Calculated properties

formula; symmetry; theory; remark; result; measured
ZrFe6Ga6; Immm; r2SCAN; -; "modulus of rigidity (G) 78 GPa; Young's modulus of elasticity 196 GPa"; -
tetragonal MgF2 (100) on tetragonal Si3Ge (112) [diamond structure (110)]; -; r2SCAN+rVV10; -; "work of separation 0.637 J m⁻²; shortest film–substrate distance 1.73 Å; interfacial dipole energy -0.812 eV"; -
Gd3Os; Pnma; r2SCAN; -; bulk modulus K 62 GPa; -
hexagonal Si3N4 (10-10)/TiO2 (100) [P4_2/mnm] junction, fit 2; -; r2SCAN+rVV10 with HSE06 band edges; -; "valence band offset ΔEv (positive if lower in TiO2) 1.82 eV; conduction band offset ΔEc (positive if lower in TiO2) 4.24 eV"; -
rhombohedral CaCN2 (01-12)/orthorhombic Ca3GeO (001) junction; -; r2SCAN+rVV10 with HSE06 band edges; -; "valence band offset ΔEv (positive if lower in Ca3GeO) -3.84 eV; conduction band offset ΔEc (positive if lower in Ca3GeO) 0.406 eV"; -
PdSe2/MoSe2 bilayer; -; r2SCAN+rVV10 with HSE06 band edges; this method failed a lab check: barrier for holes; valence band offset ΔEv (positive if lower in PdSe2) 0.328 eV; -
InAs (110) contacted by Re; -; r2SCAN; -; γ_int 1.40 J m⁻²; -
GaAs0.9375P0.0625/In0.3125Ga0.6875P on GaAs(001); -; HSE06 + SOC; -; "conduction band offset ΔEc (positive if lower in GaAs0.9375P0.0625) 0.231 eV; valence band offset ΔEv (positive if lower in In0.3125Ga0.6875P) 0.374 eV; theoretical band gap of GaAs0.9375P0.0625 1.35 eV; theoretical band gap of In0.3125Ga0.6875P 1.96 eV"; -
Bi(0001) on MgWO4(010) (wolframite structure); -; r2SCAN+rVV10; this method failed a lab check: a work of adhesion's change between two substrates; "work of separation 0.280 J m⁻²; effective work of adhesion min(W_sep, 2γ_metal) 0.278 J m⁻²; Young's contact angle 96.1 deg"; -
Ba2InNbO6; Fm-3m; r2SCAN; -; bulk modulus K 157 GPa; -
BN/PtSSe bilayer; -; r2SCAN+rVV10 with HSE06 band edges; -; conduction band offset ΔEc (positive if lower in PtSSe) 2.81 eV; -
hexagonal GaN (0001)A on hexagonal MoSe2 (0001); -; r2SCAN+rVV10; -; "work of separation 0.629 J m⁻²; shortest film–substrate distance 2.77 Å; interfacial dipole energy 0.228 eV"; -
body-centered cubic Na (110) on 413 MAX phase AlTi4N3 (0001), fit 2; -; r2SCAN+rVV10; -; "work of separation 1.51 J m⁻²; shortest film–substrate distance 2.95 Å; contact potential difference Φ(Na) − Φ(AlTi4N3) -1.93 eV"; -
hexagonal Ta2AlC (0001) on hexagonal BN (0001); -; r2SCAN+rVV10; this method failed a lab check: work of separation; work of separation 0.764 J m⁻²; -
body-centered cubic Ta (110) on anosovite-type Ta3N5 (001); -; r2SCAN+rVV10; -; "shortest film–substrate distance 2.01 Å; interfacial dipole energy 1.86 eV"; -
zircon-type scandium orthoarsenate; -; a fit to the RPA's screening (on r2SCAN's bands); -; reciprocal screening length 1.44 Å⁻¹; -
cubic C (110)/hexagonal AlN (11-20) junction; -; r2SCAN+rVV10 with HSE06 band edges; -; "valence band offset ΔEv (positive if lower in AlN) 2.13 eV; conduction band offset ΔEc (positive if lower in AlN) 1.79 eV"; -
B20 NiSi; P213; r2SCAN; -; average volume per atom 11 Å³/atom; NiSi (Pnma): volume = 12.09 Å³/atom (diffraction)
ZrSSe/PtTe2 bilayer; -; r2SCAN+rVV10 with HSE06 band edges; "unreliable, as it has next to no gap; this method failed a lab check: barrier for holes"; valence band offset ΔEv (positive if lower in ZrSSe) 1.40 eV; -
ZrGe on Ge(001); -; r2SCAN; -; γ_int 1.41 J m⁻²; -
D8m W5Si3 (110) on trigonal HfSe2 (0001); -; r2SCAN+rVV10; this method failed a lab check: work of separation; work of separation 0.923 J m⁻²; -
orthorhombic Sb2S3 (100) on tetragonal Sr2ZnN2 (001); -; r2SCAN+rVV10; -; "work of separation 0.537 J m⁻²; shortest film–substrate distance 3.14 Å; interfacial dipole energy 2.32 eV"; -
cubic TiW (110) [bcc (110)] on tetragonal Cu2HgGeS4 (110); -; r2SCAN+rVV10; this method failed a lab check: work of separation; work of separation 3.08 J m⁻²; -
rhombohedral B (01-12)/tetragonal CuInSe2 (101) junction; -; r2SCAN+rVV10 with HSE06 band edges; -; "valence band offset ΔEv (positive if lower in CuInSe2) 0.675 eV; conduction band offset ΔEc (positive if lower in CuInSe2) 1.99 eV"; -
Y5Al2Bi2; Cmce; PBEsol; -; "modulus of rigidity (G) 26 GPa; Young's modulus of elasticity 68 GPa"; -
monoclinic NbAs2 (001) on B2 NdZn (110), fit 4; -; r2SCAN+rVV10; -; "work of separation 3.14 J m⁻²; shortest film–substrate distance 2.44 Å; contact potential difference Φ(NbAs2) − Φ(NdZn) 1.79 eV"; -
Rh (111) on top of fluorite-type PbF2 (111); -; r2SCAN+rVV10; -; interfacial separation 2.22 Å; -
monoclinic Pd5B2 (100) on orthorhombic AlGaN2 (010) [wurtzite (10-10)], fit 2; -; r2SCAN+rVV10; -; "shortest film–substrate distance 2.07 Å; interfacial dipole energy -0.805 eV"; -
cubic ZnSe (100)/TiO2 (100) [P4_2/mnm] junction; -; r2SCAN+rVV10 with HSE06 band edges; -; "valence band offset ΔEv (positive if lower in TiO2) 2.77 eV; conduction band offset ΔEc (positive if lower in TiO2) 1.73 eV"; -
F-43m InP(110) on R-3c NdAlO3(10-14), fit 2; -; r2SCAN+rVV10; -; "work of separation 0.946 J m⁻²; shortest film–substrate distance 2.15 Å; interfacial dipole energy 0.499 eV"; -
K (110) on top of HfO2 (100) (polar orthorhombic hafnia type); -; r2SCAN+rVV10; -; interfacial separation 2.12 Å; -
cubic Rb2Se (111) on corundum-type Cr2O3 (0001); -; r2SCAN+rVV10; -; "work of separation 0.849 J m⁻²; shortest film–substrate distance 2.69 Å; interfacial dipole energy -1.90 eV"; -